Pt₃Fe₃Cu₂ (Cmmm, no. 65) by TM -> net magnetization 1.3 μB per atom
Mo₃Au₅ (Cmmm, no. 65), using the Cr₃Au₅ cell parameters by GGA-PBEsol -> net magnetization 0.1 μB per atom
Co₄Cu₅Ni (P2/m, no. 10) by GGA-PBEsol -> net magnetization 0.7 μB per atom
RaCr₂Bi₂ (I4/mmm, no. 139), +2% biaxial strain in (110), no Poisson relaxation by EV93 -> net magnetization 0.0 μB per atom
Fe4CoSn2 (R-3m) by r²SCAN -> net magnetization 1.6 μB per atom
MnCoGe (P6₃/mmc, no. 194), uniaxial strain ∥ [112̄0]: -2.25% by GGA-PBEsol -> net magnetization 0.9 μB per atom [expt.: unstrained MnCoGe (Ni2In type, P63/mmc): saturation moment per atom 0.92 μB]
Heusler MnCo₂Sn, +1% (111) biaxial strain by r²SCAN -> net magnetization 1.3 μB per atom [expt.: unstrained MnCo2Sn (Fm-3m): saturation moment per atom 1.27 μB (saturation magnetisation)]
CrTi₂HfN₄ (Cmmm, no. 65) by HSE -> net magnetization 0.2 μB per atom
CuCoP₂O₇ (C2, no. 5), at 8 GPa by r2SCAN0 (remark: doubtful) -> net magnetization 0.4 μB per atom
MnNi₅Cu₆ (Immm, no. 71), at 9 GPa by r2SCAN+rVV10 -> net magnetization 0.5 μB per atom
Fe5BGe2 (I4/mcm), on the lattice of Fe5BSi2 by GGA-PBEsol -> net magnetization 1.0 μB per atom
La₂Fe₂O₃S₂ (I4/mmm, no. 139), FM spin arrangement by AM05 -> net magnetization 0.8 μB per atom
MnB₄ (Pnnm, no. 58), uniaxial strain ∥ [001]: +0.75% by GGA-PBEsol -> net magnetization 0.1 μB per atom
Fe3Al4 (I4/mmm) by r²SCAN -> net magnetization 0.8 μB per atom
TiVS₂Se₂ (P3̄m1, no. 164), using the HfVS₂Se₂ cell parameters by LDA -> net magnetization 0.1 μB per atom
Cs₂RuI₆ (Fm3̄m, no. 225) by GGA-PBEsol (remark: doubtful: the smearing may have much effect on the result) -> net magnetization 0.2 μB per atom
Co₆InO₈ (Fm3̄m, no. 225) by PBEsol+SOC -> net magnetization 0.5 μB per atom
Ni (Pm-3n) by MS-PBEl -> net magnetization 0.7 μB per atom [expt.: Ni (Fm-3m): saturation moment per atom 0.6 μB (bulk)]
Mn₆NiBi₂ (P6̄2m, no. 189) by HSE (remark: doubtful) -> net magnetization 0.0 μB per atom
CrMn₃Te₈ (R3̄m, no. 166) by rev-vdW-DF2 -> net magnetization 0.9 μB per atom
LaCmBr3Cl3 (P-6), +3% uniaxial strain along [11-20] by HSE -> net magnetization 0.9 μB per atom
Fe₃Pt₂PdNi₆ (Pmm2, no. 25), at 10 GPa by HSE -> net magnetization 1.4 μB per atom
ScMnGe (P4/nmm, no. 129) by LDA -> net magnetization 0.6 μB per atom
ReTe₂Cl₁₂ (P1̄, no. 2), uniaxial strain ∥ [001]: -1.2% by rev-vdW-DF2 -> net magnetization 0.2 μB per atom